First-principles data

Compound  Space group  System  Functional  Remark  Result  experimental value
As2 Hg1 Sn1  #25  -  PBEsol  -  volume 28 Å^3/atom  -
Cu1 Dy1 Pb1  #216  -  PBEsol  -  volume 23 Å^3/atom  -
Cu2 Te3 Zr1  #11  -  LDA  -  volume 24 Å^3/atom  -
MnCoB2  Pmc21  -  SevenNet-l3i5 (machine-learned potential)  -  ΔE<sub>f</sub> -0.4 eV/atom  -
Sc4Te3Se  Cmmm  Imma order with 42% unlike pairs  WC  doubtful: it includes the strain energy of another functional's geometry  energy per atom referenced to the Cmmm atomic arrangement 0.009 meV/atom  -
MgTl2CdF6  P4/mmm  at 6 GPa  M06-HF  -  computed direct band gap 11.66 eV  -
LuScRh2Te2  P-4m2  -  PET-OMat-S (machine-learned potential)  without LO-TO splitting  highest Γ-point phonon frequency 229 cm⁻¹  -
1T-chromium ditelluride  -  -  TPSS  -  net magnetization 0.8 μB/atom  saturation moment per atom = 0.5667 μB
alpha-Zr  P63/mmc  -  SCAN  -  volume 23 Å^3/atom  volume = 23.28 Å³/atom (diffraction)
ordered HgS<sub>0.25</sub>Te<sub>0.75</sub>  #160  -  Stillinger-Weber (force field)  -  C44 14.26 GPa; Poisson's ratio ν<sub>H</sub> in the Hill approximation 0.349; polycrystalline longitudinal elastic wave velocity v<sub>l</sub> 2.915 km/s; v<sub>t</sub> (polycrystal) 1.402 km/s; θ<sub>D</sub> from the mean sound velocity 149.0 K  -
Co1 Ti2 Zn1  #123  -  PET-OMat-S (machine-learned potential)  -  compression modulus 134 GPa  -
As2 Ba1 Zn2  #164  +2% (0001) biaxial strain, out-of-plane dimension fixed  r2SCAN-L  -  computed direct band gap 0.330 eV  -
Cd1 N6  #14  -  PET-OMat-S+D3(BJ) (machine-learned potential)  without LO-TO splitting  highest Γ-point phonon frequency 2296 cm⁻¹  -
ordered Mg<sub>0.25</sub>Hg<sub>0.75</sub>S  #215  -  PBEsol  -  hole effective mass (harmonic mean over directions) 0.155 m_0; shear modulus (VRH average) 16.03 GPa; Hill-averaged Young's modulus 44.12 GPa; C11 71.04 GPa; C12 53.65 GPa  -
Al3 Cu10 Ni1  #156  at a pressure of 8 GPa  vdW-DF3-opt1  doubtful  N(E) within ~0.4 eV of E<sub>F</sub> 0.390 states/eV per atom  -
phi-AgIn2  I4/mcm  -0.75% uniaxial strain along [001]  r2SCAN  -  crystallographic density D<sub>x</sub> 8.344 g/cm3; avg. NN distance r<sub>NN</sub> 2.924 angstrom; distance from silver to the furthest atom in its first coordination sphere 2.963 angstrom; strain averaged over the two transverse directions 0.255 %  -